{"formula": "Zr2NiIr", "sg": "Pmn21", "xc": "r2SCAN meta-GGA", "bulk modulus [GPa]": 163}
{"formula": "CoRh2", "sg": "Cm", "xc": "r2SCAN meta-GGA", "bulk modulus [GPa]": 242}
{"formula": "BaCoRuAs2", "sg": "I-4m2", "xc": "r2SCAN meta-GGA", "bulk modulus [GPa]": 86}
{"formula": "MgNi2P2", "sg": "I4/mmm", "xc": "r2SCAN meta-GGA", "bulk modulus [GPa]": 145}
{"formula": "zircon-type HoVO4", "experiment": "bulk modulus = 143 GPa (powder, high-pressure X-ray diffraction in argon)", "xc": "r2SCAN meta-GGA", "bulk modulus [GPa]": 148}
{"formula": "C2H9GaN2", "sg": "Cc", "xc": "r2SCAN+rVV10", "bulk modulus [GPa]": 9}
{"formula": "Y6InAl2", "sg": "Immm", "xc": "r2SCAN meta-GGA", "bulk modulus [GPa]": 54}
{"formula": "MgTiRhIn", "sg": "P4mm", "xc": "r2SCAN meta-GGA", "bulk modulus [GPa]": 91}
{"formula": "Ag2HgGeTe3S", "sg": "Cm", "xc": "r2SCAN+rVV10", "bulk modulus [GPa]": 39}
{"formula": "LaNiSb", "sg": "P63/mmc", "xc": "r2SCAN meta-GGA", "bulk modulus [GPa]": 88}
{"formula": "Ba2S3", "sg": "I41md", "xc": "r2SCAN+rVV10", "bulk modulus [GPa]": 40}
{"formula": "PdSi64", "sg": "P-43m", "xc": "r2SCAN meta-GGA", "bulk modulus [GPa]": 97}
{"formula": "Y4MgCr3O12", "sg": "P-1", "xc": "r2SCAN+U", "bulk modulus [GPa]": 192}
{"formula": "Ag2GeTeS2", "sg": "Imm2", "xc": "r2SCAN+rVV10", "bulk modulus [GPa]": 56}
{"formula": "Ag2InSnS4", "sg": "Pmn21", "xc": "r2SCAN+rVV10", "bulk modulus [GPa]": 52}
{"formula": "C5H16CdCl2O9P2", "sg": "P-1", "xc": "r2SCAN+rVV10", "bulk modulus [GPa]": 15}